Simulation summary

[GGA-PBE] Li3Al2Bi2 [C2/m], +1% biaxial strain in the (010) plane: calculated VBM–CBM gap = 0.0 eV
[WC] tetragonal Ba2SnO4 [I4/mmm]: calculated VBM–CBM gap = 2.4 eV
[PBE+D3(BJ)] tetragonal MgZnO2 [P-4m2], biaxially strained by -2.4% in the (110) plane, cell otherwise fixed: calculated VBM–CBM gap = 2.1 eV; vs observed: Mg0.5Zn0.5O (alloy): band gap = 4.5 eV (film, metastable solid solution)
[PBEsol+D3(BJ)] monoclinic Ge5SiN8 [Pm], uniaxial strain ∥ [001]: +1%: calculated VBM–CBM gap = 2.1 eV
[GGA-PBEsol] NbReS4, isolated sheet, +4.8% in-plane biaxial strain: calculated VBM–CBM gap = 0.4 eV
[HSE] tetragonal MgMnTe2 [P-4m2]: calculated VBM–CBM gap = 3.3 eV
[HSE06@PBE] SnSi5Ge6 [C2], +2% biaxial strain in the (010) plane, other dimensions held: calculated VBM–CBM gap = 0.8 eV
[HSE06@PBE] cubic BaSeO4 [F-43m], P = 2.5 GPa: calculated VBM–CBM gap = 5.3 eV
[HSE06@PBE] ferroelectric LiNbO3 [R3c], starting from the monoclinic Cc structure: calculated VBM–CBM gap = 5.5 eV; vs observed: band gap = 4.2 eV (trigonal, single crystal)
[PBEsol+U] rhombohedral BiFeO3 [R3c], P = 15 GPa: calculated VBM–CBM gap = 1.9 eV
[MS2] orthorhombic PbTiS3 [Amm2]: calculated VBM–CBM gap = 0.9 eV
[DFT-LDA] monoclinic Pd2GeSi [P2_1], biaxially strained by +2.4% in the (001) plane, cell otherwise fixed: calculated VBM–CBM gap = 0.0 eV
[GGA-PBEsol] GaAlO3 [R32], +1.5% shear strain between [11-20] and [1-100]: calculated VBM–CBM gap = 3.9 eV; vs observed: GaAlO3 (alloy, R-3c): band gap = 6.45 eV (film, XPS energy-loss onset)
[r²SCAN] rhombohedral BiMn2InO6 [R3]: calculated VBM–CBM gap = 0.0 eV
[r²SCAN+D4] gamma-Si3N4: calculated VBM–CBM gap = 4.0 eV; vs observed: band gap = 4.8 eV (c (cubic))
[PBE+D3(BJ)] monoclinic InAl3N4 [Cm], uniaxial strain ∥ [001]: -1%: calculated VBM–CBM gap = 2.3 eV
[WC+SOC] hexagonal LiPd [P-6m2], -1.5% (10-10) biaxial strain: calculated VBM–CBM gap = 0.0 eV
[DFT-LDA] monoclinic HfZrSiGe [Pm], +2% (001) biaxial strain: calculated VBM–CBM gap = 0.0 eV
[DFT-LDA] rhombohedral LaYAl2O6 [R32]: calculated VBM–CBM gap = 4.5 eV
[DFT-LDA] tetragonal Mo3Al5 [P4/mmm]: calculated VBM–CBM gap = 0.0 eV
[PBE0] trigonal Al3NP2 [P3m1]: calculated VBM–CBM gap = 1.6 eV
[LAK] Hf3Nb5C2N6 [Amm2], -1% biaxial strain in the (001) plane: calculated VBM–CBM gap = 0.0 eV
[GGA-PBEsol] orthorhombic Ge2HfTiO6 [Amm2], in the Sn2HfTiO6 lattice: calculated VBM–CBM gap = 2.4 eV
[SCAN] orthorhombic TaTi3Si4 [Pmmm]: calculated VBM–CBM gap = 0.0 eV